Compound	Space group	Case	Theory	Result	experimental value
rhombohedral N₅Ta₂Ti₂Zr	R3m	-	WC	density of states within about 0.2 eV of the Fermi level 0.421 states/eV per atom	-
tetragonal BiBr₆Cs₂Cu	P4/mmm	-	WC	computed band gap 0.00 eV	-
monoclinic ordered Cd₀.₅Zn₀.₅S	Pm	-	PBE+D3(BJ)	hole mass (harmonic mean over directions) 0.372 m_e	-
Pb2SbTaO6	Fm-3m	-	DFT-PBE	volume 15.3 Å³/atom	-
MoAg	Cmmm	-	RPBE	density of states within about 0.2 eV of the Fermi level 0.714 states/eV per atom; mean Fermi velocity 5.483 10⁵ m/s	-
In₂Te₃ (diindium tritelluride)	-	2D slab, under an in-plane biaxial strain of -2%	PBE+D2	density of states within about 0.2 eV of the Fermi level 0.392 states/eV per atom	-
monoclinic Na₂CO₃ (soda ash)	C2/m	-	HSE06@PBE	computed band gap 6.05 eV	-
sinoite (disilicon dinitride oxide)	-	biaxially strained by -2% in the (010) plane	DFT-PBEsol	longest distance from Si to its first shell of neighbours 1.727 Å; strain normal to the (010) plane 0.846 %	-
tetragonal ordered BaZr₀.₅Ti₀.₅O₃	P4/mmm	ε_[001] = -2%, uniaxial	hybrid DFT (HSE06)	computed band gap 3.70 eV	unstrained BaZr0.5Ti0.5O3 (alloy, Pm-3m): band gap = 3.3 eV (diffuse reflectance)
cubic CoMnO₆Sr₂	Fm3̄m	ε_[110] = -2.4%, uniaxial	DFT-PBE	magnetic moment 0.57 μB/atom	-
GaInAsSb	Pmm2	-	PET-OMat-S (machine-learned potential)	formation energy -0.17 eV/atom	-
orthorhombic B₄CrMo₂Ti	Amm2	biaxially strained by +2% in the (100) plane	PET-OMat-S (machine-learned potential)	energy relative to the unstrained cell 12.73 meV/atom; mean in-plane stress, positive in tension 9.944 GPa	-